crystal; symmetry; case; theory; volume [Å³/atom]; measured
beta1-Ni3Si; -; -; r2SCAN; 10.4; -
Mn6N; P-31m, No. 162; -0.8% biaxial strain in the (0001) plane; PBEsol; 9.6; -
AuSrBa2; Amm2, No. 38; -; HSE06; 49.3; -
AlPd2Ta; P4/mmm, No. 123; +2% biaxial strain in the (001) plane; PET-OMat-S (machine-learned potential); 15.6; -
AgGaTe2; R-3m; -; r2SCAN; 24.8; AgGaTe2 (I-42d): volume 29.51 Å³/atom (diffraction)
Sn2Be2PAs3; C2, No. 5; +1.5% biaxial strain in the (001) plane; rMS-RPBEl; 22.5; -
SbOBr; P4/nmm, No. 129; -; r²SCAN+D3(BJ); 19.7; -
ScYNa2SeS3; Pm, No. 6; -; r2SCAN; 22.1; -
AlInP2; P-4m2, No. 115; -; vdW-DF2; 24.7; -
CsRbBr2; R-3m; at 3 GPa; LDA; 36.0; -
SnPd2Ag; P4mm, No. 99; -; r²SCAN-L; 17.8; -
In2ScYN4; R3m, No. 160; -3% uniaxial strain along [0001]; PBEsol; 12.4; -
Ti4ZrC5; I4/m, No. 87; -; PET-OMAD-S (machine-learned potential); 10.5; -
η-Sn4Au; Ccce, No. 68; +0.8% biaxial strain in the (010) plane; r²SCAN+SOC; 25.5; unstrained Sn4Au (Aea2): volume 24.84 Å³/atom (diffraction)
TiScGe; P4/nmm, No. 129; -; HSE06; 18.5; -
W2V; C2/m, No. 12; -; PET-OMat-S (machine-learned potential); 15.2; -